We ran WC on orthorhombic PtSi in Pnma, no. 62 and found that its cell volume per atom is 15.1 Å³ per atom. Experimentally, it has a volume of 14.95 Å³/atom (diffraction).
When Sc₂LuAlO₆ (scandium lutetium aluminum oxide) in P-6m2, no. 187 (+1.5% [0001] uniaxial strain) is calculated with PBEsol, the mean lateral strain ε_lat is -0.361 %.